rhombohedral CrCl3
functional: rev-vdW-DF2
mean atomic volume: 21.8 Å³/atom
lab value: CrCl3 (P3212): volume = 22.60 Å³/atom (diffraction)